{"formula": "Mo4SSe7", "sg": "P3m1", "case": "P substituting for Se (site 3 of 7), 1 in 21", "xc": "PBE+D3(BJ)", "length of lattice vector a [Å]": 3.262, "cell parameter along the c axis [Å]": 24.96, "⟨dNN⟩ (dopant site, 3-fold coordination) [Å]": 2.412, "per-atom volume change ΔV/V0 [%]": -1.217}
{"formula": "Na", "sg": "#166", "expt.": "Na (Im-3m): plasma energy = 5.7 eV (Drude fit to optical data); Na (bcc, Im-3m): plasma energy = 5.71 eV (optical)", "xc": "GGA-PBEsol", "density of states N(E) averaged over approximately EF ± 0.4 eV [states/eV per atom]": 0.472, "free-carrier plasma energy averaged over all directions [eV]": 6.042, "in-plane Drude plasma frequency [eV]": 6.043, "intraband plasma energy for polarisation parallel to the c axis [eV]": 6.039, "direction-averaged ρλ [10⁻¹⁶ Ω m²]": 13.94, "(ρλ)_ab [10⁻¹⁶ Ω m²]": 13.94}